Simulation summary

At the DFT (PBEsol) level, Na2ZnSiSe4 [I-4, tetragonal] shows a conduction-band effective mass of 0.21 mₑ.
According to DFT (PBEsol), the (1 0 0) facet of CoNi2Al4 [C2/m, monoclinic] (4.4 Å film) (remark: doubtful: the k-mesh, or the interpolation on it, may be too coarse) has a workfunction of 4.27 eV.
At the DFT-LDA level, a neutral Li interstitial in CsAgPbF6 [P312] (27-atom cell) shows a total spin moment m_s of the cell of 0.948 Bohr magnetons and a largest atomic spin magnetic moment of 0.222 Bohr magnetons.
At the HISS level, CrMoB [P4/nbm] shows a density of electronic states g(E) within roughly 0.4 eV on either side of the Fermi level of 0.451 states/eV per atom.
According to DFT-LDA, Sb substituting for Sn (site 4 of 4) in Au2InSn3 [P-6m2, hexagonal] (1 in 18) has a density of electronic states g(E) within roughly 0.4 eV on either side of the Fermi level of 0.440 states/eV per atom.
At the rVV10 level, Ga substituting for Ta in 1T-TaS2 [P-3m1] (1 in 9) shows an energy of substitution of 1.83 eV.
At the DFT (PBEsol) level, the (1 0 0) facet of Ni2AuCu [I-4m2, tetragonal] (5.5 Å film) shows a workfunction of 5.06 eV.
At the r2SCAN+SOC level, In substituting for Zn (4-fold site) in Ba2MgZn3Si4 [P-4m2, tetragonal] (1 in 12) (remark: doubtful: it includes the strain energy of another functional's geometry) shows an energy of substitution of -0.27 eV.
According to DFT (PBEsol), FePdP [P4/nmm, tetragonal] has an enthalpy of formation of -0.60 eV per atom.
At the r2SCAN+SOC level, a neutral C interstitial in Ti3Ta3C4Si2 [P-3m1] (48-atom cell) shows a density of electronic states g(E) within roughly 0.4 eV on either side of the Fermi level of 0.309 states/eV per atom.
At the HSEsol level, a thin (110)-oriented layer of HfPd2Sn (about 9 Å thick, with Zr for the outermost Hf) shows a density of electronic states g(E) within roughly 0.2 eV on either side of the Fermi level of 0.442 states/eV per atom.
At the PBEsol+DMFT level, CaMn4Al8 [I4/mmm, tetragonal] (remark: not the ground state) shows a largest long-lived d-shell local moment in the paramagnetic state of 1.214 Bohr magnetons and a max. instantaneous d moment of 2.274 Bohr magnetons.
At the hybrid DFT (HSE06) level, a neutral vacancy on the W sublattice (site 3 of 4) in ordered W0.875Mo0.125N [P2, monoclinic] (32-atom cell, from the pure elements) (remark: doubtful: it includes the strain energy of another functional's geometry) shows a defect formation energy of -2.85 eV.
At the DFT (r2SCAN) level, a neutral Si vacancy (next to 3 Zn) in La2CuZnSi2 [P-6m2] (24-atom cell, from the pure elements) shows a defect formation energy of 2.49 eV.
At the DFT (PBEsol) level, the (0 0 1) facet of Ta2RuSi2 [C2/m, monoclinic] (7.9 Å film) shows a density of electronic states g(E) within roughly 0.2 eV on either side of the Fermi level of 0.886 states/eV per atom.
At the rVV10 level, an ultrathin sheet of Ge3S2I2 [C2/m, monoclinic] (2 layers) (remark: doubtful) shows a direction-averaged hole mass m_h (harmonic mean) of 0.238 mₑ.
According to SOGGA, FeCo2Pt3Ni2 [P4mm] has a computed band gap of 0.00 eV.
According to DFT (r2SCAN), a neutral Te-on-B antisite defect in Hf2BTe [R-3m, rhombohedral] (28-atom cell, from the pure elements) has a defect formation energy of 1.07 eV.
At the r2SCAN+D3(BJ) level, an ultrathin sheet of ordered In0.5Ga0.5Te [P-3m1, trigonal] (1 layer) (remark: doubtful) shows a conduction band minimum below the vacuum level of 3.90 eV.
According to HISS, the (100) surface of Mo4Cr3 [I4/mmm] (7.5 Å film) has a computed band gap of 0.00 eV.
According to hybrid DFT (HSE06), the (010) surface of Ti3MoCo2Si3 [Amm2] (21.5 Å film) (remark: doubtful: it includes the strain energy of another functional's geometry) has a surface energy per unit area of 2.82 J/m².
At the OFR2 level, Re substituting for Mo in HfMoSb [I4/mmm] (10% Re) shows a density of electronic states g(E) within roughly 0.4 eV on either side of the Fermi level of 0.389 states/eV per atom.
According to DFT (r2SCAN), a neutral Ti vacancy in ZrTiSn [P31m] (27-atom cell, from the pure elements) has a defect formation energy of 1.76 eV.
At the MS-PBEl level, a neutral vacancy on the Ti sublattice (site 2 of 2) in Ti4InN2S [P-6m2, hexagonal] (32-atom cell, from the pure elements) (remark: doubtful: it includes the strain energy of another functional's geometry) shows a defect formation energy of 2.74 eV.
At the hybrid DFT (HSE06) level, Nb3AgHg [Fmm2, orthorhombic] shows a density of electronic states g(E) within roughly 0.4 eV on either side of the Fermi level of 0.435 states/eV per atom and a mixing energy relative to Nb3Ag2 and Nb3Hg2 in the I4/mmm structure of -26.30 meV atom⁻¹.
At the DFT (PBEsol) level, a neutral vacancy on the In sublattice (site 5 of 5) in In12SnBi3 [P4/mmm, tetragonal] (32-atom cell) (remark: doubtful) shows a density of electronic states g(E) within roughly 0.4 eV on either side of the Fermi level of 0.445 states/eV per atom.
In the lab, undoped C (diamond, Fd-3m) shows a band gap of 5.5 eV. According to DFT-LDA, a neutral vacancy in cubic diamond (carbon) (54-atom cell) has a computed largest E_g near the Fermi energy of 2.139 eV and a computed HOMO-LUMO gap of 0.000 eV.
According to DFT-LDA, the (1 0 0) facet of Si2CGe [C2, monoclinic] (6.9 Å film) has an ionization potential (IP) of 5.01 eV.
At the r2SCAN+D3(BJ) level, InSb3S2Te4 [P1] shows a conduction-band effective mass of 0.35 mₑ.
At the hybrid DFT (HSE06) level, a neutral Ni-on-Ag antisite defect in Ni7Ag2 [P-31m, trigonal] (27-atom cell, Ni-rich) (remark: doubtful: it includes the strain energy of another functional's geometry) shows a defect formation energy of -1.65 eV.
According to DFT-LDA, a neutral Sn-on-Ta antisite defect (site 2 of 2) in Ta3Sn [P4/mmm, tetragonal] (32-atom cell) has a density of electronic states g(E) within roughly 0.4 eV on either side of the Fermi level of 0.656 states/eV per atom.
According to DFT (PBEsol), the (101) surface of Cu2ZrF8 [I422] (4.7 Å film) has a magnetic moment per atom of 0.18 μ_B/atom.